Simulation summary

compound; symmetry; functional; volume per atom [Å^3/atom]; measured
BaAl2As2O7; #155; r²SCAN; 16.4; -
ordered Sr0.5Ca0.5Cu2S2; #11; r2SCAN+rVV10; 17.2; -
Pd4Zn3Al; #123; r²SCAN; 14.0; -
Ba3P14; #2; r2SCAN+rVV10; 26.6; Ba3P14 (P21/c): volume 24.94 Å³/atom (diffraction)
erniggliite (Tl2SnAs2S6); -; GGA-PBE; 27.1; volume 25.17 Å³/atom (diffraction)
K5AuSb2; #59; r2SCAN+rVV10; 36.5; -
SiIF7; P-1; r2SCAN+D4; 16.5; -
Fe3Al3O8; #166; GGA-PBE; 10.1; -
Ag2ZnO2; #92; r²SCAN; 14.1; -
ZrTaOs2Ir2; #123; r²SCAN; 15.7; -
Ni3BeGa2; #123; r²SCAN; 10.9; -
FePdP; Pnma; r²SCAN; 12.6; -